Computed values

When AgPd2GaSe4 (Pmmn) is calculated with r²SCAN, the shear modulus μ is 16 GPa and the Young's modulus E is 44 GPa.

We ran HSE06 on cesium tetrachloromercurate (Cs2HgCl4) (Pnma, No. 62) and found that its calculated Eg^dir is 4.23 eV and its calculated band gap with SOC is 4.22 eV.

We ran HSE06 on Ba3Cu2ScInO5Te2 (C2/m, No. 12) and found that its calculated Eg^dir is 1.62 eV, its calculated band gap with SOC is 1.40 eV, its calculated density is 6.48 g/cm^3 and its energy above the convex hull of competing phases is -6 meV per atom.

When Ba4Cu3O6(SO4) (I-43m) is calculated with r²SCAN+U, the magnetic moment per atom is 0.0 μB per atom.

We ran r²SCAN on RaPdSi (P2_1/c, No. 14) and found that its heat of formation is -0.7 eV/atom.

We ran RPA, on RPBE's structures on a Pd2Cd3In2(110) slab (Ibam, No. 72) (sites: 1) (remark: relaxed again to a volume 8% larger than its try's) and found that its adsorption energy ΔE_ads of H at the random-phase approximation (RPA) level is 0.25 eV, its CO adsorption energy E_ads calculated within the random-phase approximation (RPA) is -0.50 eV and its adsorption energy difference (H minus CO) in the random phase approximation is 0.75 eV.

When P15S2 (Pc, No. 7) is calculated with r²SCAN+rVV10, the calculated density is 2.44 g/cm^3, the energy above the convex hull of competing phases is 33 meV per atom and the cohesion energy is 3.50 eV/atom.

When MnCo (P4/mmm, No. 123) is calculated with r²SCAN, the calculated density is 7.73 g/cm^3, the energy above the convex hull of competing phases is 56 meV per atom, the cohesion energy is 4.11 eV/atom and the DOS at the Fermi level is 0.51 per eV per atom.

We ran r²SCAN on LuThMn18Co20 (I4/m, No. 87) and found that its V/N is 12 A^3/atom.

We ran the study of a defect (r²SCAN, against HSE06's band edges) on C on N's site in Zn2GaTaN4 (Pbca) and found that its defect formation energy at mid-gap under the most favorable growth conditions is 2.28 eV.

We ran HSE06 on α-BaCu2Se2 and found that its calculated Eg^dir is 1.69 eV. Experiment gives it a band gap of 1.63 eV (diffuse reflectance).

We ran r²SCAN+U on Li2MnHfO4 (I-4m2, No. 119) and found that its calculated density is 6.21 g/cm^3 and its energy above the convex hull of competing phases is 21 meV per atom.

When a LiMg5Ti12O30(031) slab (Amm2, No. 38) is calculated with r²SCAN, the γ_surf is 0.9 J m-2.

When CsTaO3 (P21/c) is calculated with HSE06, the calculated electronic band gap is 5.9 eV.

We ran r²SCAN+U on Ba8Pd8O23 (P-1, No. 2) and found that its calculated density is 6.41 g/cm^3 and its energy above the convex hull of competing phases is 33 meV per atom.

When K3SbH2 (P4mm) is calculated with r²SCAN+rVV10, the heat of formation is -0.4 eV/atom.

We ran r²SCAN+U, at the ground state's structure on LaAlSi2S6 (R3, No. 146) and found that its estimated EC − E_5d(Ce³⁺) is 0.23 eV.

When KNi3Si6 (P-3m1, No. 164) is calculated with r²SCAN+rVV10, the magnetic moment per atom is 0.0 μB per atom.

We ran DD-r²SCANH with spin-orbit coupling on Tl2CdO2 (P6_3mc, No. 186) and found that its calculated electronic band gap is 1.4 eV.

We ran r²SCAN+rVV10 on SrBi2O4 (Pbam, No. 55) and found that its calculated density is 6.74 g/cm^3 and its cohesion energy is 4.43 eV/atom. When SrBi2O4 (C2/m) is measured, the density is 7.392 g/cm³ (from XRD lattice parameters).

When Y10Th5H4O20F6 (C2/m, No. 12) is calculated with HSE06, the magnetic moment per atom is 0.0 μB per atom.

When ZnInSb2Se4S2 (P21/m) is calculated with r²SCAN+rVV10, the V/N is 26 A^3/atom.

We ran r²SCAN on Ti7Cd2Ga2B8 (Pmn2_1, No. 31) and found that its heat of formation is -0.8 eV/atom.

We ran r²SCAN+rVV10 on Li29MgZnO(CN2)15(NH2) (Cm, No. 8) and found that its EST (hole) is 0.99 eV and its position of the hole polaron level relative to the valence band edge is 2.48 eV.